First-principles data

[LDA] Hf2Se4Te2Ti (space group P3m1, #156), (0001) plane strained biaxially by +1.6%: theoretical E_g = 0.00 eV
[r2SCAN] BiCuOTe (space group P4/nmm, #129), (001) in-plane biaxial strain of +1%, no out-of-plane cell relaxation: avg. NN distance r_NN = 2.511 Å, min. Bi–1NN distance = 2.365 Å, first-shell Bi bond distance (max.) = 2.365 Å
[PBE] PbCdSSe (space group P3m1), -1% uniaxial strain along [11-20]: V/N = 25.4 A^3/atom
[LDA] O6PbSr2Zr (space group P4/mmm, #123), using the Ba2ZrPbO6 cell parameters: C33 = 261.3 GPa, C44 = 59.55 GPa, ν_VRH = 0.265, longitudinal wave velocity of the polycrystalline aggregate = 5.950 km/s, shear sound speed (polycrystalline) = 3.367 km/s, Debye temperature from elastic constants = 453.9 K
[MACE-MPA-0 (machine-learned potential)] N2TiW (space group R-3m, #166), using the TiNbN2 cell parameters: min. optical phonon freq. at Γ (imag. as negative) = -130.0 cm-1
[LAK] ordered MnS0.8Se0.2 (space group R3m, #160), using the Cd5S4Se cell parameters: total magnetic moment per atom = 2.50 μB per atom
[r2SCAN+rVV10] zinc-blende BP (space group F-43m, #216): arithmetic mean of the Voigt and Reuss shear moduli = 175.6 GPa, Hill Young's modulus E_H = 393.4 GPa, C11 = 365.1 GPa, C12 = 76.27 GPa, C44 = 200.1 GPa [experimental value: shear modulus = 136 GPa, Young's modulus = 324 GPa, C11 = 315 GPa (cubic, single crystal, 298 K), C12 = 100 GPa (293 K), C44 = 160 GPa (293 K)]
[PBEsol] SiTi (space group Cmmm, #65): first-shell Si bond distance (max.) = 2.795 Å
[LDA] NiRu (space group R-3m): density of states N(E) averaged over approximately E_F ± 0.2 eV = 1.250 states/eV per atom, average v_F = 3.874 10⁵ m/s
[PBEsol] Pt2Pd3Ge2Sn3 (space group P3m1): density of states N(E) averaged over approximately E_F ± 0.2 eV = 0.460 states/eV per atom
[r2SCAN] O5Sn3Zn2 (space group R-3m, #166) (remark: doubtful: it includes the strain energy of another functional's geometry): ΔH_f = -0.93 eV atom⁻¹
[vdW-DF-cx] Co6Ge6Mg (space group P6/mmm, #191): theoretical E_g = 0.00 eV
[PBE] CaCu5-type Co5Gd, -3% [0001] uniaxial strain: theoretical E_g = 0.00 eV
[LDA] HfO4Si (space group I41md, #109): ΔH_f = -3.39 eV atom⁻¹ [experimental value: HfO4Si (I41/amd): formation enthalpy = -2050 kJ/mol (powder, 298 K, drop solution calorimetry)]
[r2SCAN] CsLiN2Sn (space group P-4m2, #115) (remark: doubtful): hole effective mass (harmonic mean over directions) = 1.592 m_e
[r2SCAN] Cl3CsCu2 (space group Cmcm, #63), (001) in-plane biaxial strain of +4.5%, no out-of-plane cell relaxation: avg. NN distance r_NN = 2.538 Å, min. Cs–1NN distance = 3.617 Å, first-shell Cs bond distance (max.) = 3.678 Å